| Formula | Space group | System | Theory | Remark | Calculated min. direct gap [eV] | experiment |
|---|---|---|---|---|---|---|
| 2H-WSSe | P6<sub>3</sub>mc | 2D form, number of layers: 2 | rev-vdW-DF2 | - | 1.189 | WSSe (alloy, P63/mmc): optical gap 1.77 eV (1 layer, micro-photoluminescence peak) |
| rhombohedral Sb(0001) surface | - | 3.7 Å thick film | GGA-PBEsol | - | 0.902 | - |
| wurtzite InAs(10-10) surface | - | 18.7 Å thick film | PBE0+D3(BJ) | - | 1.573 | InAs (wurtzite, P63mc): band gap 0.48 eV (nanostructure, 10 K, polarized photocurrent spectroscopy) |
| Sn2GeSe6 | P-31m | sheet, 2 layers | HSE06@PBE | - | 1.294 | - |
| GaSe | P-6m2 | 2D form, number of layers: 2 | LDA+SOC | - | 1.351 | bulk GaSe (ε, P-6m2): smallest direct gap 2.13 eV (single crystal, 4.2 K, magneto-optical absorption) |
| zinc-blende AlAs(110) surface | - | 14.1 Å thick film | WC | - | 1.329 | bulk AlAs (cubic, F-43m): smallest direct gap 2.95 eV |
| 4H-SnS<sub>2</sub> | - | 2D form, number of layers: 3 | HSE06@PBE | - | 2.373 | bulk SnS2 (P-3m1): smallest direct gap 2.88 eV (optical measurement) |
| TaNbO5 | Cm | (010) surface, 9.6 Å film | HSE06@PBE | - | 4.210 | - |
| Hg<sub>3</sub>ZnSe<sub>2</sub>Te<sub>2</sub>(010) surface | Cm | 8.7 Å thick film | WC | - | 1.090 | - |
| rutile HfO<sub>2</sub>(100) surface | - | 12.1 Å thick film | GGA-PBEsol | - | 3.904 | bulk HfO2 (monoclinic, P21/c): smallest direct gap 5.61 eV (powder, 300 K, diffuse reflectance) |
| MgCrO<sub>4</sub>(110) surface | I4<sub>1</sub>/amd | 7.0 Å thick film | AM05 | doubtful | 1.884 | - |
| Hg<sub>2</sub>ZnTe<sub>3</sub> | - | (010) surface slab, ~13 Å thick ({110} of the parent cubic lattice), outermost Te replaced by S | DFT-LDA | - | 0.188 | - |
| Ge<sub>2</sub>SbAlSe<sub>5</sub> | P3m1 | 2D form, 1-layer slab | HSE06@PBE | - | 1.055 | - |
| HfSSe | P3m1 | sheet, 2 layers | DFT-LDA | - | 1.409 | - |
| rock-salt PbSe | Fm-3m | (001) surface, 15.5 Å film | SCAN | - | 0.966 | bulk PbSe (rocksalt, Fm-3m): smallest direct gap 0.29 eV (300 K) |
| Al<sub>2</sub>CS(11-20) surface | R3m | 3.5 Å thick film | DFT-LDA | - | 1.956 | - |